Computed values

Q: What does HSE06 hybrid DFT give for CdAl4Sb4S [R3m, no. 160]?
A: The lattice constant a is 4.336 Å, the lattice constant c is 52.70 Å, the density is 4.292 g/cm³ and the mean distance to the nearest neighbour is 2.583 Å.

Task: estimate the DFT-LDA result for disodium oxide (Na2O) [P42/mnm, no. 136].
Answer: lowest optical phonon at the zone centre (negative if imaginary) 55.42 cm⁻¹

Q: What does r2SCAN meta-GGA give for SrAg2S2 [P-3m1, no. 164]?
A: The formation energy is -1.06 eV/atom.

Q: What does PET-MAD-S 1.6 (machine-learned potential) give for HfTiP [P-62m]?
A: The volume is 16.1 Å³/atom.

Task: estimate the r2SCAN+rVV10 result for Ca2Pb3O8 [C2/m, no. 12] (at 5 GPa).
Answer: volume 14.4 Å³/atom

Task: estimate the r2SCAN meta-GGA result for Ba3SrCl8 [Pm-3m, no. 221].
Answer: hole mass (harmonic mean over directions) 1.206 m_e, highest zone-centre vibration of the computed cell 197.0 cm⁻¹ and energy of mixing from SrCl2 and BaCl2 in the Fm-3m structure 5.733 meV/atom

Q: What does DFT (PBEsol) give for Hf2TiC2 [R-3m, no. 166]?
A: The formation energy is -0.78 eV/atom.

Task: estimate the DFT-LDA result for zirconium monotelluride (ZrTe) [P4/nmm, no. 129] (-2.4% biaxial strain in the (001) plane) (remark: without LO-TO splitting).
Answer: highest zone-center phonon 205 cm-1

Q: What does DFT-LDA give for MgGeTe2 [R-3m, no. 166] (remark: doubtful: the gap is so narrow that the bands may be inverted)?
A: The electron effective mass is 0.19 m_e.

Q: What does r2SCAN meta-GGA give for PdPbF6 [R-3, no. 148] (+2% biaxial strain in the (0001) plane)?
A: The calculated smallest direct gap is 2.308 eV.

Task: estimate the r2SCAN meta-GGA result for Y3Zn2CdIn6 [C2/m].
Answer: density of states within about 0.4 eV of the Fermi level 0.333 states/eV per atom, highest zone-centre vibration of the computed cell 188.6 cm⁻¹ and energy of mixing from YZnIn2 and YCdIn2 in the P4/mmm structure 3.434 meV/atom

Task: estimate the r2SCAN-L result for Nb2Ir3Pt3 [Fmmm].
Answer: formation energy -0.56 eV/atom

Task: estimate the r2SCAN meta-GGA result for ZnIn2SnO6 [R3, no. 146] (-2.4% uniaxial strain along [0001]).
Answer: lowest optical phonon at the zone centre (negative if imaginary) 120.3 cm⁻¹, mean electronic relative permittivity 4.378 and long-wavelength refractive index (mean over directions) 2.092

Q: What does QSGW give for silicon carbide (SiC) [P3m1, no. 156] (-1.5% biaxial strain in the (11-20) plane)?
A: The calculated band gap is 2.81 eV.
Measurements on unstrained SiC (4H polytype, P63mc) find a band gap of 3.26 eV.

Task: estimate the DFT (PBEsol) result for LiCaZrAu [F-43m, no. 216].
Answer: longitudinal speed of sound in a polycrystal 4.052 km/s, transverse speed of sound in a polycrystal 2.153 km/s and elastic Debye temperature 260.8 K

Task: estimate the DFT (PBEsol) result for PtNiAl2 [Fm-3m].
Answer: formation energy -0.82 eV/atom